crystal & space group & system & method & remark & result & experimental value \\
\hline
MgScGaSnN$_{4}$ & Pm, monoclinic & +1.2% biaxial strain in the (100) plane & DFT-PBEsol & doubtful & direction-averaged optical dielectric constant 6.456 & - \\
PtNi$_{3}$ & P2/m, monoclinic & - & DFT-PBE & - & mean atomic volume 12 Å³ per atom & - \\
Fe$_{4}$CoMnNi$_{2}$ & P4/mmm, tetragonal & - & PW91 & - & net magnetic moment μ 2.0 μB per atom & - \\
SrCd$_{2}$P$_{2}$ & P-3m1, trigonal & - & AM05 & - & mean atomic volume 23 Å³ per atom & - \\
TiWO$_{5}$ & Amm2, orthorhombic & - & DFT-PBE & doubtful: it includes the strain energy of another functional's geometry & ΔE$_{f}$ -2.4 eV/atom & - \\
hexagonal boron nitride & - & -0.8% uniaxial strain along [11-20] & GFN1-xTB (tight binding) & - & lowest zone-centre optic mode frequency (negative when imaginary) 18.25 cm^-1 & - \\
La$_{3}$AgSiS$_{7}$ & P6$_{3}$, hexagonal & -1.5% biaxial strain in the (0001) plane, other dimensions held & DFT-PBE & doubtful & hole effective mass m$_{h}$* harmonically averaged over directions 1.139 m_0 & - \\
Zn$_{5}$S$_{3}$SeTe & R3m, rhombohedral & -3.6% biaxial strain in the (0001) plane & DFT (LDA) & - & energy relative to the unstrained structure 26.64 meV/atom; ⟨σ$_{∥}$⟩ (tension positive) -5.886 GPa & - \\
WMoSe$_{2}$Te$_{2}$ & - & 2D sheet & HSE03 & - & computed band gap 0.4 eV & - \\
zirconium(IV) sulfide (ZrS$_{2}$) & P6$_{3}$/mmc, hexagonal & - & PBE+D2 & doubtful & DOS within ~0.2 eV of E$_{F}$ 0.170 states/eV per atom & - \\
Pb$_{2}$HfTiO$_{6}$ & P4/mmm, tetragonal & - & DFT-PBEsol & - & mean atomic volume 13 Å³ per atom & - \\
manganese bismuth (MnBi) & P6$_{3}$/mmc, hexagonal & - & DFT (LDA) & - & DOS within ~0.2 eV of E$_{F}$ 0.996 states/eV per atom; average v$_{F}$ 3.166 10⁵ m/s; spin polarization near E$_{F}$ -37.00 %; largest single-site spin moment (m$_{max}$) 3.019 μB & ordered moment = 3.8 μB (NiAs type, powder, for Mn, 293 K, magnetic form factor extrapolated to zero scattering vector, neutron diffraction) \\
hcp gold & - & - & DFT (LDA) & - & lowest zone-centre optic mode frequency (negative when imaginary) 42.12 cm^-1 & - \\
RuCuAl$_{4}$ & P4/nmm, tetragonal & +2% biaxial strain in the (001) plane & DFT-PBE & - & lattice strain perpendicular to the (001) planes -1.816 % & - \\
In2GeO2 & C2/c & - & DFT-PBE & - & ΔE$_{f}$ -0.7 eV/atom & - \\
Pb2TiSnO6 & P4/mmm & on the lattice of Ba2TiSnO6 & DFT-PBE & - & mean NN distance 2.186 Å; mean distance d$_{avg}$ of the 12 nearest atoms from the Pb site 2.908 Å & - \\
rock-salt zirconium monocarbide & Fm-3m, cubic & - & DFT (LDA) & - & mean atomic volume 12 Å³ per atom & volume = 12.98 Å³/atom (298 K, diffraction) \\
rhombohedral BiFeO3 & R3c & +2% uniaxial strain along [0001] & rSCAN & not the ground state & mean atomic volume 13 Å³ per atom & unstrained BiFeO3 (R3c): volume = 12.40 Å³/atom (10 K, diffraction) \\
NbTiReWS$_{8}$ & Pmm2, orthorhombic & - & r²SCAN+D3(BJ) & - & mean atomic volume 18 Å³ per atom & - \\
InGaAlAs$_{3}$ & P3m1, trigonal & - & DFT-r2SCAN & - & c$_{33}$ 138.5 GPa; c$_{44}$ 34.58 GPa; Poisson's ratio (Voigt–Reuss–Hill average) 0.257; Vickers hardness H$_{V}$ from an empirical formula 5.853 GPa; longitudinal sound speed in the polycrystalline material 4.921 km/s; aggregate shear-wave velocity V$_{S}$ 2.813 km/s & - \\
Li$_{2}$TaNbO$_{6}$ & C2, monoclinic & +1% uniaxial strain along [010], other dimensions held & DFT-PBE & - & hole effective mass m$_{h}$* harmonically averaged over directions 1.633 m_0; energy relative to the unstrained structure 0.589 meV/atom; uniaxial tensile stress (negative in compression) 1.962 GPa & - \\
Cd$_{5}$SeTe$_{4}$ & I4/mmm, tetragonal & - & PET-OMAD-S (machine-learned potential) & - & G$_{VRH}$ 22.53 GPa; VRH-averaged elastic modulus E 59.45 GPa; c$_{11}$ 83.00 GPa; c$_{12}$ 54.00 GPa; c$_{13}$ 28.47 GPa; c$_{33}$ 105.0 GPa & - \\
Hg$_{2}$Zn$_{2}$S$_{3}$Se & P3m1, trigonal & - & PET-OMAD-S (machine-learned potential) & - & lowest zone-centre optic mode frequency (negative when imaginary) 21.43 cm^-1 & - \\
FeMn$_{2}$Sn & Fm-3m, cubic & - & DFT-PBE & - & ΔE$_{f}$ 0.1 eV/atom & - \\